Simulation summary

compound	symmetry	system	method	remark	result	lab value
BiZnO3	R3	-	r²SCAN+rVV10	-	bulk modulus 137 GPa	-
Fe2Ge3O8	P4_32_12	-	r²SCAN+U	-	volume per atom 11.0 Å³ per atom	-
MgPdTe	F-43m	-	r2SCAN meta-GGA	-	G 24 GPa; Young's modulus of elasticity 66 GPa	-
Cs2AgF4	Cmce	-	r2SCAN meta-GGA	-	volume per atom 21.3 Å³ per atom	Cs2AgF4 (I4/mmm): volume = 21.27 Å³/atom (diffraction)
BaUSi2O8	Cmcm	-	HSE06 hybrid DFT	-	calculated VBM–CBM gap 4.64 eV	-
Mo31O45(TeO3)	R3	-	r²SCAN+U	-	formation energy -1.86 eV/atom	-
Mg32GeSi15	Im-3m	-	r²SCANh	-	calculated VBM–CBM gap 0.75 eV	-
Sc3GaO6	Ia-3	(111) slab	band alignment in G0W0 (on r²SCAN's bands)	-	quasiparticle ionisation energy (IE) from G_0W_0 8.00 eV; E_vac − E_CBM (G0W0, most stable face) 3.00 eV	-
SrMg11Pt	C2/m	-	r2SCAN meta-GGA	-	G 20 GPa; Young's modulus of elasticity 53 GPa	-
Lu2Si2O7 (lutetium disilicate)	P4_32_12	-	r2SCAN meta-GGA	-	ρ 6.70 g/cm³; decomposition energy (negative if stable) 9 meV per atom; cohesion energy 6.92 eV/atom	Lu2Si2O7 (type C (monoclinic), C2/m): density = 6.1 g/cm³ (powder, X-ray density)
MgHfN2	I4_1/amd	-	derived from a search for surface states (r²SCAN)	may differ on a face or cut of like energy	semilocal Eg(surface)/Eg(bulk) 83 %	-
In5SnSb3Te	P1	-	r2SCAN meta-GGA	-	G 20 GPa; Young's modulus of elasticity 51 GPa	-
Cu7Au3	C2/m	(100) slab	r2SCAN meta-GGA	-	work function 4.67 eV	-
YRhSb	F-43m	treated as non-magnetic	r2SCAN meta-GGA	-	formation energy -1.05 eV/atom	-
Hg3ZnSe4	I-42m	interstitial C	r²SCAN+rVV10	-	C–host binding energy for a single guest atom -4.58 eV; ΔV_rel(C_i) 2.7 Å^3; Δμ_tot of the cell upon incorporation of a single C atom 0.00 μ_B	-
Ag2HgGeTeSe3	Cm	(010) slab	the study of adsorption in HSE06 (starting from r²SCAN+rVV10's structures)	-	HSE06 adsorption energy of O 1.60 eV; HSE06 adsorption energy of S 0.64 eV; HSE06 adsorption energy difference ΔE_O* − ΔE_S* 0.958 eV	-